First-principles data

## orthorhombic WMo (Cmmm, no. 65)
PET-OMat-S (machine-learned potential) results
volume: 16.0 Å3/atom

## AuI (P42/ncm), +1.5% biaxial strain in the (001) plane
PET-OMat-S+D3(BJ) (machine-learned potential) results
volume: 31.8 Å3/atom
expt.: unstrained AuI (P42/ncm): volume = 32.48 Å³/atom (diffraction)

## klockmannite copper(II) selenide, P = 5 GPa
DFT (PBEsol) results
volume: 18.4 Å3/atom
expt.: CuSe (P63/mmc) at ambient pressure: volume = 19.31 Å³/atom (diffraction)

## RuCoNiSi6 (P3m1), +2% uniaxial strain along [11-20]
DFT (PBE) results
volume: 13.9 Å3/atom

## cubic Co3Mn (Pm-3m, no. 221), +1% (001) biaxial strain, out-of-plane dimension fixed
DFT (PBE) results
remark: doubtful
calculated E_gap: 0.00 eV

## cubic zinc telluride, +0.75% (001) biaxial strain
HSE06 hybrid DFT results
calculated E_gap: 1.90 eV
expt.: unstrained ZnTe (sphalerite, F-43m): band gap = 2.2 eV

## tetragonal MnCo2Al (I4/mmm, no. 139)
DFT (PBEsol) results
electronic density of states near the Fermi level (within about 0.4 eV): 0.828 states/eV per atom
maximum atom-resolved spin moment: 2.633 Bohr magnetons

## rhombohedral Zr3Ta2Nb2N7 (R3m, no. 160)
PET-OMAD-S (machine-learned potential) results
ΔH_f: -1.50 eV atom⁻¹

## trigonal MgCdPI (P3m1, no. 156), +1% (0001) biaxial strain, out-of-plane dimension fixed
DFT-LDA results
remark: without LO-TO splitting
ω_max(Γ): 397 cm^-1

## tetragonal LuNi2P2C (I4/mmm, no. 139)
PW91 results
electronic density of states near the Fermi level (within about 0.2 eV): 0.508 states/eV per atom

## tetragonal ZrSiS (zirconium silicon sulfide) (P4/nmm, no. 129), +2.4% (001) biaxial strain
DFT (PBEsol) results
lowest zone-center optical phonon frequency (negative if imaginary): 123.7 cm^-1

## cubic Ni2MnHg (Fm-3m, no. 225)
PET-OMat-S (machine-learned potential) results
remark: doubtful: the cell is unstable against strain in DFT
C11: 120.2 GPa
C12: 139.5 GPa
C44: 63.62 GPa

## beta-beryllium oxide, +2% (001) biaxial strain
r2SCAN meta-GGA results
remark: without LO-TO splitting
ω_max(Γ): 984 cm^-1
expt.: unstrained BeO (bromellite, P63mc): highest zone-centre phonon = 1097 cm⁻¹ (Raman)

## tetragonal BaSrRuO4 (I4mm, no. 107), +2% (001) biaxial strain
DFT (PBEsol) results
volume: 14.5 Å3/atom

## 2H-copper indium oxide, -2% (0001) biaxial strain
PET-OMAD-S (machine-learned potential) results
volume: 13.3 Å3/atom
expt.: unstrained CuInO2 (R-3m): volume = 13.60 Å³/atom (diffraction)

## rhombohedral Mg2SbBr (R-3m, no. 166)
PET-OMat-S (machine-learned potential) results
C11: 63.36 GPa
C12: 26.87 GPa
C13: 16.30 GPa
C33: 52.84 GPa
C44: 3.05 GPa

## rock-salt GeSe (Fm-3m)
RPBE results
volume: 23.4 Å3/atom
expt.: GeSe (Pnma): volume = 22.57 Å³/atom (diffraction)

## alpha-SnO (P4/nmm), started as Cmce (form 2)
DFT-LDA results
electronic density of states near the Fermi level (within about 0.4 eV): 0.055 states/eV per atom

## trigonal In2PAs (P3m1, no. 156), uniaxially strained by -1.5% along [0001], zero transverse strain
DFT (PBEsol) results
calculated E_gap: 0.18 eV

## hexagonal TiSiO4 (titanium orthosilicate) (P63mc, no. 186)
DFT (PBE) results
ΔH_f: -2.93 eV atom⁻¹

## La2MnCoPb2 (P-4m2)
MACE-MPA-0 (machine-learned potential) results
ΔH_f: -0.21 eV atom⁻¹

## orthorhombic ZnHgSSe (Pmm2, no. 25), +3% (001) biaxial strain
PBE+D3(BJ) results
calculated minimum vertical band gap: 0.177 eV

## FePtNi6 (Fm-3m), -2% biaxial strain in the (111) plane
DFT (PBE) results
electronic density of states near the Fermi level (within about 0.2 eV): 1.152 states/eV per atom
spin polarization ratio near the Fermi energy: -69.14 %
maximum atom-resolved spin moment: 3.044 Bohr magnetons
E_strained − E_unstrained: 13.12 meV/atom
mean biaxial stress (tension positive): -9.427 GPa

## trigonal CdHg3S4 (P3m1, no. 156)
PET-MAD-S 1.6 (machine-learned potential) results
volume: 25.9 Å3/atom

## 1T-tantalum diselenide (P-3m1, no. 164), -2% (0001) biaxial strain
r2SCAN+rVV10 results
volume: 21.6 Å3/atom
expt.: unstrained TaSe2 (P63/mmc): volume = 21.58 Å³/atom (diffraction)

## trigonal Cd3H4O5 (P-3m1, no. 164)
PBEsol+D3 results
lowest zone-center optical phonon frequency (negative if imaginary): 30.05 cm^-1

## Mg2Si (Fm-3m)
r2SCAN meta-GGA results
volume: 21.1 Å3/atom
expt.: volume = 21.22 Å³/atom (diffraction)

## orthorhombic WCrO6 (Pmma, no. 51)
MACE-MPA-0 (machine-learned potential) results
lowest zone-center optical phonon frequency (negative if imaginary): -389.5 cm^-1

## cubic Gd4Co7Ge6 (Im-3m, no. 229)
PBE+U results
length of lattice vector a: 8.202 Å

## GeIn2Te4, 2D slab
PBEsol+SOC results
electronic density of states near the Fermi level (within about 0.2 eV): 0.227 states/eV per atom

## tetragonal AgIn2S4 (I4/mmm, no. 139)
PET-OMat-S (machine-learned potential) results
lowest zone-center optical phonon frequency (negative if imaginary): -89.95 cm^-1

## orthorhombic TiSi2O6 (C222, no. 21), +1% (001) biaxial strain
PBE0 results
calculated E_gap: 6.56 eV